Compound  Space group  Case  Functional  Remark  Result  expt.
GaCo₃  Pm-3m  (001) in-plane biaxial strain of -2%  PBEsol  -  atomic volume 10.9 Å3/atom  -
ordered Ta₁.₅Nb₀.₅WRu  Pmm2  -  MACE-MPA-0 (machine-learned potential)  -  Hill-averaged shear modulus GH 111.7 GPa; Hill Young's modulus EH 295.9 GPa; Poisson's ratio (Voigt–Reuss–Hill average) 0.325; aggregate compressional wave velocity VP 5.342 km s⁻¹; transverse elastic wave velocity in the polycrystal 2.719 km s⁻¹; Debye characteristic temperature from elastic data 355.8 K  -
SnBa₂Sb₂  Immm  -  r2SCAN  -  average DOS within approximately ±0.2 eV of the Fermi level 0.373 states/eV per atom  -
NiAs-type BeTe  P6₃/mmc  -  AM05  -  average DOS within approximately ±0.2 eV of the Fermi level 0.163 states/eV per atom; mean carrier speed at the Fermi energy 5.800 10⁵ m/s  -
Nb₉AsO₂₅  P4/n  uniaxial [110] strain of -1.5%  HSE06  -  atomic volume 13.3 Å3/atom  -
Cu₂SrO₂  I4₁/amd  uniaxial [110] strain of +2.25%  HSE06  -  lattice parameter a 5.540 angstrom; c 9.781 angstrom; ρ 5.462 g/cm³; average nearest-neighbor distance 1.966 angstrom; distance from oxygen to the closest atom in its first coordination shell 1.845 angstrom; first-shell O bond distance (max.) 1.845 angstrom  unstrained Cu2SrO2 (I41/amd): a = 5.469, c = 9.826 Å (powder), density 5.51 g/cm³ (single crystal, direct density measurement)
NiCoV₂Si₂  P-4m2  -  WC  doubtful  spin polarisation near the Fermi level 18.92 %  -
C₃H₁₂AlN  R3m  -  r²SCAN+D3(BJ)  -  atomic volume 9.0 Å3/atom  -
Sn₄InCu₂Au  P-3m1  -  MACE-MPA-0 (machine-learned potential)  -  atomic volume 23.0 Å3/atom  -
Cd₂Ag₃AsO₆  C2/m  +3.6% shear deformation between [010] and [100]  PBEsol  -  average DOS within approximately ±0.4 eV of the Fermi level 0.149 states/eV per atom; energy difference ΔE with respect to the unstrained lattice 1.986 meV per atom; τ 1.282 GPa  -
chalcopyrite AgAlSe2  I-42d  +0.5% uniaxial strain along [001]  r2SCAN  -  strong optical absorption onset E_onset at 10 μm⁻¹ 3.288 eV; reflectivity at 589 nm 21.79 %; index of refraction at 589 nm 2.746; optical constant k at λ = 589 nm 0.108; index of refraction at 193 nm 2.499; optical constant k at λ = 193 nm 1.616  unstrained AgAlSe2 (chalcopyrite, I-42d): refractive index 2.47
ZnP₂  R3m  -  r²SCAN+rVV10  -  atomic volume 15.7 Å3/atom  ZnP2 (P41212): volume 19.99 Å³/atom (diffraction)
cubic CaSiO₃ perovskite  -  uniaxial [001] strain of -3%  WC  -  average electron effective mass 0.40 m_e  -
VNiGa  P63/mmc  -  HSE06  -  elastic constant C33 267.7 GPa; elastic constant C44 37.33 GPa; Poisson's ratio (Voigt–Reuss–Hill average) 0.346; aggregate compressional wave velocity VP 5.840 km s⁻¹; transverse elastic wave velocity in the polycrystal 2.837 km s⁻¹; Debye characteristic temperature from elastic data 409.3 K  -
FeRhMnHf  P-42m  -  PET-OMat-S (machine-learned potential)  -  atomic volume 14.7 Å3/atom  -
cubic ZrBaO₃  -  (110) in-plane biaxial strain of -1%  r2SCAN  -  lowest zone-centre optic mode frequency (negative when imaginary) 100.8 cm-1; mean clamped-ion dielectric constant 4.486; directionally averaged long-wavelength refractive index 2.118  unstrained ZrBaO3 (Pm-3m): electronic permittivity 4
Tl₂Ba₂O₅  Ima2  -  LDA  doubtful: it includes the strain energy of another functional's geometry  heat of formation -1.86 eV atom⁻¹  -
Pd₂Li  Fd-3m  -  OFR2  -  heat of formation -0.19 eV atom⁻¹  -
NbLaO₄  I4₁/amd  -  EV93  -  average electron effective mass 1.39 m_e  -
SnMgSeTe  P63mc  -  LDA  -  orientationally averaged effective hole mass (harmonic average) 0.486 m_e  -
Mo₃Mg₂O₈  C2/m  -  PBEsol  -  bulk elastic modulus 166 GPa  -
ordered Mg₀.₂₅Hg₀.₇₅S  R3m  uniaxial [1-100] strain of +2%, laterally clamped  r2SCAN  -  energy difference ΔE with respect to the unstrained lattice 2.590 meV per atom; uniaxial stress σ (positive in tension) 1.682 GPa  -
CoLa₂PbSrTe₂O₁₂  R3  -  r²SCAN50  -  calculated band gap 7.24 eV  -
InSc3N4  R3m  +3.6% biaxial strain in the (0001) plane  evGW0@r²SCAN  -  calculated band gap 2.49 eV  -
Ga₃Pd₄La₂Si  P-4m2  -  r2SCAN  -  atomic volume 19.3 Å3/atom  -
FeCo2Ga  Fm-3m  -1.6% biaxial strain in the (001) plane  PBEsol  -  atomic volume 11.1 Å3/atom  unstrained FeCo2Ga (Fm-3m): volume 11.80 Å³/atom (diffraction)
Zr3GeO8  I-42m  at 3 GPa  WC  -  calculated band gap 4.00 eV  -
SnCu₃CdMg  P6₃mc  -  r2SCAN  -  heat of formation -0.05 eV atom⁻¹  -
LuRbO₂  R-3m  -  optB88-vdW  -  atomic volume 16.4 Å3/atom  volume 15.98 Å³/atom (diffraction)
PbSnFe  Ima2  -  PBEsol+DMFT  -  largest lasting magnetic moment of any d shell in the paramagnetic regime 1.607 μB; max. instantaneous d moment 2.220 μB; quasiparticle mass enhancement 4.312  -
Sr2HfNiO6  P4/mmm  -0.75% biaxial strain in the (110) plane  PBEsol+DMFT  -  largest lasting magnetic moment of any d shell in the paramagnetic regime 0.207 μB; max. instantaneous d moment 1.232 μB; quasiparticle mass enhancement 1.166  -
Zr₂MoHfSi₄  Pmmm  -  r2SCAN  -  average DOS within approximately ±0.2 eV of the Fermi level 0.464 states/eV per atom  -